Computed values

At the DFT-PBEsol level, CdRb$_{3}$H$_{5}$ [No. 140] (biaxially strained by +1.6% in the (001) plane) shows a ΔE vs. the undeformed cell of 0.783 meV atom⁻¹ and an average of the two in-plane principal stresses (tension taken as positive) of 0.371 GPa. At the PET-MAD-S 1.6 (machine-learned potential) level, YAgFr$_{2}$Br$_{2}$Cl$_{4}$ [No. 139] (remark: without LO-TO splitting) shows a highest Γ-point phonon frequency of 261 cm⁻¹. According to DFT-HSE06, GaPt$_{2}$Sc [No. 194] has a cell volume per atom of 17.1 Å³/atom. According to MACE-MPA-0 (machine-learned potential), Fe3Ge [Fm-3m] (+2.4% uniaxial strain along [111], other dimensions held) (remark: without LO-TO splitting) has a highest Γ-point phonon frequency of 239 cm⁻¹. At the DFT-PBEsol level, SnMgPAs [No. 24] shows an incompressibility of 56 GPa. According to DFT-r2SCAN, Rh$_{2}$CoTi$_{3}$ [No. 123] (remark: doubtful) has a mass per unit volume of 7.901 g/cm3, a ⟨d$_{NN}$⟩ of 2.630 angstrom, a unit-cell parameter a of 2.975 angstrom, a lattice parameter c of 9.697 angstrom and a ⟨d$_{NN}$⟩ (Co site, 8-fold coordination) of 2.589 angstrom. According to DFT-r2SCAN, RhScSi [No. 189] has a mass per unit volume of 6.208 g/cm3, a ⟨d$_{NN}$⟩ of 2.573 angstrom, a unit-cell parameter a of 6.578 angstrom, a lattice parameter c of 3.767 angstrom and a ⟨d$_{NN}$⟩ (Rh site, 4-fold coordination) of 2.506 angstrom. At the DFT-r2SCAN level, FeZrCa$_{2}$O$_{6}$ [No. 225] (at the lattice parameters of Ba$_{2}$ZrFeO$_{6}$) shows a ⟨d$_{NN}$⟩ of 2.161 angstrom and a ⟨d$_{NN}$⟩ (Ca site, 12-fold coordination) of 2.875 angstrom. At the DFT-PBEsol level, AlAuV$_{4}$C$_{2}$ [No. 187] shows a lowest ω$_{opt}$(Γ) (< 0 if imaginary) of 86.75 cm⁻¹, a phonon-induced electrical resistivity parallel to the basal plane at 300 K of 15.53 μΩ cm, a ρ$_{ph}$(300 K) along c of 48.13 μΩ cm, a dimensionless electron–phonon coupling λ$_{el}$-ph of 0.202 and an electronic mean free path at T = 300 K of 8.705 nm. At the DFT-r2SCAN level, ordered In$_{0.25}$Ga$_{0.75}$P [No. 156] (at the lattice parameters of InGa$_{3}$As$_{4}$) shows a ⟨d$_{NN}$⟩ of 2.474 angstrom and a ⟨d$_{NN}$⟩ (P site, 4-fold coordination) of 2.504 angstrom. At the DFT-PBEsol level, Al$_{3}$Co [No. 63] shows a cell volume per atom of 13.5 Å³/atom. According to DFT-r2SCAN, GaAlSrB$_{2}$O$_{7}$ [No. 146] (biaxially strained by -3% in the (0001) plane) has a cell volume per atom of 13.8 Å³/atom. According to DFT-HSE06, BaSrHf2O6 [Imm2] (remark: doubtful: two programs disagree under PBEsol) has a lowest ω$_{opt}$(Γ) (< 0 if imaginary) of 27.27 cm⁻¹. According to AM05, rhombohedral barium metatitanate [No. 160] has a cell volume per atom of 12.9 Å³/atom. When it is measured, the volume is 12.83 Å³/atom (diffraction). According to r2SCAN+D4, K6Ag2IBr3 [C2] has a calculated energy band gap of 2.30 eV. According to GFN1-xTB (tight binding), alpha-titanium [No. 194] (biaxially strained by +1.5% in the (10-10) plane) has a cell volume per atom of 18.6 Å³/atom. When unstrained Ti (P63/mmc) is measured, the volume is 17.66 Å³/atom (diffraction). At the PET-MAD-S 1.6 (machine-learned potential) level, Sc3Rh2Pt [P4/mmm] shows a second-order elastic constant C$_{44}$ of 58.22 GPa, a Voigt-Reuss-Hill Poisson ratio ν$_{VRH}$ of 0.334, a polycrystalline longitudinal sound velocity of 4.732 km s⁻¹, a transverse acoustic velocity v$_{T}$ in polycrystalline form of 2.362 km s⁻¹ and a θ$_{D}$^el of 307.6 K. According to DFT-r2SCAN, monoclinic Y2O3 [C2/m] (+1.12% shear strain between [100] and [010]) has a ⟨d$_{NN}$⟩ of 2.233 angstrom, a shortest Y nearest-neighbour distance of 2.186 angstrom and a maximum distance from Y to its first-shell neighbors of 2.710 angstrom. According to OFR2, ULi$_{3}$O$_{4}$ [No. 139] has a total magnetic moment per atom of 0.12 μB per atom. According to DFT-PBEsol, ordered Na$_{0.6}$Li$_{0.4}$I [No. 44] (remark: without LO-TO splitting) has a highest Γ-point phonon frequency of 332 cm⁻¹. At the r2SCAN+SOC level, Ru$_{3}$Hf$_{3}$BP$_{2}$ [No. 189] shows a density of states within about 0.2 eV of the Fermi energy of 0.380 states/eV per atom. According to DFT-r2SCAN, ZnPtSr$_{2}$ [No. 160] has a unit-cell parameter a of 4.415 angstrom, a lattice parameter c of 23.58 angstrom, a mass per unit volume of 5.452 g/cm3 and a ⟨d$_{NN}$⟩ of 2.890 angstrom. At the PET-OMat-S (machine-learned potential) level, PbSn$_{2}$Si [No. 156] shows a formation energy of 0.21 eV atom⁻¹. At the DFT-HSE06 level, In$_{2}$AuPt [No. 164] shows a second-order elastic constant C$_{13}$ of 67.67 GPa, a second-order elastic constant C$_{33}$ of 239.2 GPa, a second-order elastic constant C$_{44}$ of 32.87 GPa and a Voigt-Reuss-Hill Poisson ratio ν$_{VRH}$ of 0.404. At the DFT-r2SCAN level, Sn$_{2}$In [No. 69] shows a formation energy of 0.16 eV atom⁻¹. At the DFT-r2SCAN level, CaPbSO6 [P312] shows a unit-cell parameter a of 5.135 angstrom, a lattice parameter c of 4.879 angstrom, a mass per unit volume of 5.593 g/cm3 and a ⟨d$_{NN}$⟩ of 1.819 angstrom. At the DFT-HSE06 level, cubic ruthenium ditelluride (under 2 GPa pressure) shows a calculated energy band gap of 0.70 eV. In the lab, RuTe2 (Pa-3) at ambient pressure shows a band gap of 0.39 eV (single crystal, optical absorption). According to DFT-r2SCAN, NbSi3C4 [Cm] has a ⟨d$_{NN}$⟩ (Nb site, 4-fold coordination) of 2.076 angstrom. At the DFT-r2SCAN level, CdIn4As4Se [R3m] shows a lowest ω$_{opt}$(Γ) (< 0 if imaginary) of 29.92 cm⁻¹, an isotropic average of the lattice thermal conductivity tensor at 300 K of 10.47 W m-1 K-1, a κ$_{L}$ (⊥ c, 300 K) of 11.31 W m-1 K-1 and a Tr(κ$_{L}$)/3 at 300 K with zero isotopic mass variance of 10.54 W m-1 K-1. At the MACE-MPA-0 (machine-learned potential) level, AlInBSb$_{3}$ [No. 156] shows a second-order elastic constant C$_{44}$ of 19.16 GPa, a Voigt-Reuss-Hill Poisson ratio ν$_{VRH}$ of 0.333, a Vickers hardness (empirical model) of 3.042 GPa, a polycrystalline longitudinal sound velocity of 3.958 km s⁻¹, a transverse acoustic velocity v$_{T}$ in polycrystalline form of 1.981 km s⁻¹ and a θ$_{D}$^el of 218.1 K. According to HLE16, ordered Zn$_{0.5}$Hg$_{0.5}$PbS$_{2}$ [No. 111] has a calculated minimum direct energy gap of 2.015 eV. At the DFT-PBEsol level, tricopper silicide [No. 47] shows a density of states within about 0.2 eV of the Fermi energy of 0.316 states/eV per atom, an avg. Fermi velocity v$_{F}$ of 8.280 10⁵ m/s, an unscreened plasma energy averaged over polarisation directions of 7.714 eV and a directionally averaged resistivity–mean free path product of 7.932 10⁻¹⁶ Ω m².